Calculated properties

According to PBE, Rb2WCl6 (No. 225) (at 2 GPa) has a cell volume per atom of 26.1 Å³/atom. Experiment gives Rb2WCl6 (Fm-3m) at ambient pressure a volume of 27.42 Å³/atom (293 K, diffraction). According to PBE, La2YTi3O9 (No. 164) (at 4 GPa) has a unit-cell edge length a of 5.529 Å, a lattice constant c of 6.750 Å, a calculated density of 6.080 g/cm³, an average nearest-neighbor distance ⟨dNN⟩ of 2.104 Å, a smallest first-neighbour distance of titanium of 1.951 Å and a longest Ti bond length in the first coordination shell of 1.955 Å. According to r²SCAN, CaAl2SnO6 (No. 155) has a formation energy of -2.78 eV atom⁻¹. According to PBE+D3(BJ), W3MoS6Se2 (No. 156) (-1.5% uniaxial strain along [11-20]) has a calculated smallest valence-to-conduction band gap at the same k-point of 1.181 eV. According to PBEsol, anatase titanium dioxide (-3% biaxial strain in the (110) plane, other dimensions held) (remark: doubtful) has a harmonic mean of the directional hole effective masses of 1.354 m_0 and a total energy per atom referenced to zero strain of 28.18 meV per atom. As measured, unstrained TiO2 (anatase, I41/amd) has a hole mass of 0.8 m_e. At the HSEsol level, PtPdSe4 (P21/c) shows a calculated smallest valence-to-conduction band gap at the same k-point of 1.284 eV. At the PET-OMAD-S (machine-learned potential) level, ordered In0.5Ga0.5S (No. 123) shows a formation energy of -0.43 eV atom⁻¹. According to PBEsol, an atomically thin sheet of CoPS4 has a valence band maximum below the vacuum level of 5.69 eV. According to r²SCAN, cobalt monohydride (No. 225) has a formation energy of 0.07 eV atom⁻¹. At the TPSS level, MnFe6Co (No. 123) shows a density of states N(E) averaged over approximately EF ± 0.2 eV of 0.671 states/eV per atom, a spin polarisation in the vicinity of the Fermi level of 17.16 % and a maximum site-projected spin moment of 2.390 μ_B. According to SCAN, Bi5SbSe4Te5 (No. 8) (remark: doubtful: it includes the strain energy of another functional's geometry) has a formation energy of -0.19 eV atom⁻¹. According to HSE03, a sheet of GeSb2Te4 (remark: doubtful) has a valence band maximum below the vacuum level of 4.55 eV. At the r²SCAN level, defect chalcopyrite cadmium gallium selenide shows a calculated Eg of 1.93 eV. When it is measured, the band gap is 2.43 eV (single crystal, photoelectric measurements). According to r²SCAN, AlZr2NbO8 (No. 82) (-1% uniaxial strain along [001]) has a cell volume per atom of 10.6 Å³/atom. According to PBEsol, Fe3Co2Ni2 (No. 8) (+3% biaxial strain in the (010) plane) has a cell volume per atom of 11.3 Å³/atom. At the PET-OMat-S (machine-learned potential) level, PbCdSTe (No. 123) (at 2 GPa) shows a cell volume per atom of 27.7 Å³/atom. According to optB88-vdW, GaB4N5 (No. 160) has a formation energy of -0.94 eV atom⁻¹. At the PBEsol level, MnFe2Co2 (No. 44) (-1% uniaxial strain along [100]) (remark: doubtful) shows a unit-cell edge length a of 2.409 Å, a b-axis lattice constant of 3.460 Å, a lattice constant c of 12.14 Å, a calculated density of 9.334 g/cm³, an average nearest-neighbor distance ⟨dNN⟩ of 2.409 Å and a smallest first-neighbour distance of cobalt of 2.409 Å. At the r2SCAN+SOC level, Au3Ag5Sn8 (No. 6) shows a density of states N(E) averaged over approximately EF ± 0.4 eV of 0.326 states/eV per atom. At the PBE level, rhombohedral germanium telluride (+0.8% biaxial strain in the (0001) plane) shows a lowest q = 0 optical phonon frequency ν_opt (minus sign if imaginary) of 82.46 cm-1. At the MACE-MPA-0 (machine-learned potential) level, CdZn6Se2Te5 (R3m) shows a lowest q = 0 optical phonon frequency ν_opt (minus sign if imaginary) of 20.39 cm-1. According to HSE06, ordered PbS0.5Se0.5 (No. 166) has a calculated smallest valence-to-conduction band gap at the same k-point of 0.932 eV. Experiment gives PbS0.5Se0.5 (alloy, Fm-3m) a band gap of 0.33 eV (300 K). At the HSE06 level, Ga4PAs2Sb (No. 156) (remark: doubtful: the step to a band edge, which was taken from another method's bands, may not hold here) shows a calculated Eg of 0.29 eV. At the PBE level, zinc metastannate (No. 161) shows an average electron effective mass of 0.17 m_0. At the PBEsol level, Ni (Fm-3m) (no spin) shows a cell volume per atom of 10.4 Å³/atom. When Ni (Fm-3m) is measured, the volume is 10.94 Å³/atom (diffraction). According to HSE06, t-selenium (remark: doubtful: it includes the strain energy of another functional's geometry) has a relative energy vs. the P3221 polymorph of -0.40 meV per atom. At the r²SCAN level, SrAl2TiO6 (No. 121) shows an average electron effective mass of 1.41 m_0. According to HSE06, MgMn3S4 (No. 115) has a maximum site-projected spin moment of 4.326 μ_B. At the r²SCAN level, InAlO3 (No. 194) (+0.5% uniaxial strain along [0001]) shows an average electronic part of the relative permittivity of 3.641, a directionally averaged long-wavelength refractive index of 1.908 and a birefringence n∥ − n⊥ relative to the optic axis of -0.063. At the SevenNet-0 (machine-learned potential) level, Ti4C3N (No. 221) shows a formation energy of -1.17 eV atom⁻¹. At the PBEsol level, rutile-type iridium oxide (+0.75% biaxial strain in the (001) plane) shows a density of states N(E) averaged over approximately EF ± 0.2 eV of 0.488 states/eV per atom, a total energy per atom referenced to zero strain of 1.545 meV per atom and a mean in-plane stress σ∥ (positive = tensile) of 3.395 GPa. At the vdW-DF-cx level, Sc2Ge2O5 (No. 164) (remark: doubtful: it includes the strain energy of another functional's geometry) shows a formation energy of -2.39 eV atom⁻¹.